Computed values

According to PBEsol+D3(BJ), a neutral O vacancy defect (Vac$_{\mathrm{O}}$) (site 6 of 6) in trigonal ordered Mg$_{0.5}$Zn$_{0.5}$O (P3m1, trigonal) (supercell of 36 atoms) has a calculated largest energy gap near the Fermi level of 1.368 eV and a calculated energy separation between the highest filled and lowest empty states of 1.368 eV. In experiments on Mg0.5Zn0.5O (alloy), the band gap is 4.5 eV (film, metastable solid solution).
At the mTASK level, chalcopyrite MgSiP$_{2}$ shows a calculated largest energy gap near the Fermi level of 2.490 eV and a calculated energy separation between the highest filled and lowest empty states of 2.490 eV. When it is measured, the band gap is 2.34 eV (chalcopyrite, UV-vis-NIR transmittance).
According to HSE06, trigonal V$_{2}$ErK$_{3}$O$_{8}$ (P$\bar{3}$m1, trigonal) (remark: doubtful) has a calculated largest energy gap near the Fermi level of 5.067 eV.
According to HSE06, tetragonal Al$_{5}$ScN$_{6}$ (P$\bar{4}$m2, tetragonal) has a calculated largest energy gap near the Fermi level of 3.839 eV and a calculated energy separation between the highest filled and lowest empty states of 3.839 eV.
According to AM05, Ba substituting for Sr in SrPdBi2O6 (R3) (1 in 4) (remark: doubtful: the cells may differ in a second way, such as a distortion that only some of them made, so their differences needn't come from the stated change) has a calculated largest energy gap near the Fermi level of 0.991 eV and a calculated energy separation between the highest filled and lowest empty states of 0.991 eV.
According to r2SCAN, neutral S on the Pb site (S$_{\mathrm{Pb}}$) (site 1 of 3) in monoclinic SnPb$_{5}$S$_{6}$ (C2/m, monoclinic) (supercell of 36 atoms) has a calculated largest energy gap near the Fermi level of 0.631 eV and a calculated energy separation between the highest filled and lowest empty states of 0.631 eV.
According to DD-r2SCANH+SOC, Na5GaGe2 (P21/m) has a calculated largest energy gap near the Fermi level of 0.660 eV and a calculated energy separation between the highest filled and lowest empty states of 0.660 eV.
At the HISS level, trigonal GaBAs$_{2}$ (P3m1, trigonal) shows a calculated largest energy gap near the Fermi level of 1.246 eV and a calculated energy separation between the highest filled and lowest empty states of 1.246 eV.
At the r2SCAN+D3(BJ) level, tetragonal Al$_{2}$In$_{5}$As$_{7}$ (I$\bar{4}$m2, tetragonal) shows a calculated largest energy gap near the Fermi level of 0.733 eV and a calculated energy separation between the highest filled and lowest empty states of 0.733 eV.
According to HSE06, trigonal Zn$_{7}$CaO$_{8}$ (P3m1, trigonal) has a calculated largest energy gap near the Fermi level of 2.768 eV and a calculated energy separation between the highest filled and lowest empty states of 2.768 eV.
At the HSE06 level, rhombohedral Zn$_{2}$HgS$_{3}$ (R3m, rhombohedral) shows a calculated largest energy gap near the Fermi level of 1.778 eV and a calculated energy separation between the highest filled and lowest empty states of 1.778 eV.
According to r2SCAN+D3(BJ), Al on the Cd site (Al$_{\mathrm{Cd}}$) (site 1 of 6) in rhombohedral Cd$_{6}$MgTe$_{7}$ (R3m, rhombohedral) (on 1 of 18 sublattice sites) has a calculated largest energy gap near the Fermi level of 1.004 eV and a calculated energy separation between the highest filled and lowest empty states of 0.000 eV.
According to HSE06, Cu substituting for Cd (site 2 of 3) in MgCd7O8 (P3m1) (1 in 21) (remark: doubtful) has a calculated largest energy gap near the Fermi level of 1.281 eV and a total spin moment m$_{s}$ of the cell of 1 μ_B.
At the HSE06 level, Ru substituting for Y in fergusonite YNbO4 (C2/c) (1 in 4) shows a calculated largest energy gap near the Fermi level of 2.623 eV, a calculated energy separation between the highest filled and lowest empty states of 2.623 eV, a total spin moment m$_{s}$ of the cell of 5 μ_B and a highest spin magnetic moment among all atomic sites of 3.716 μ_B. Measurements on undoped YNbO4 (C2/c) find a band gap of 4.1 eV.
At the r2SCAN0 level, InSn2Br5 (Fmmm) shows a calculated largest energy gap near the Fermi level of 3.876 eV and a calculated energy separation between the highest filled and lowest empty states of 3.876 eV.
At the DD-PBE0 level, As substituting for P (next to 4 Ga) in InGa7P8 (I-4m2) (1 in 16) shows a calculated largest energy gap near the Fermi level of 1.917 eV and a calculated energy separation between the highest filled and lowest empty states of 1.917 eV.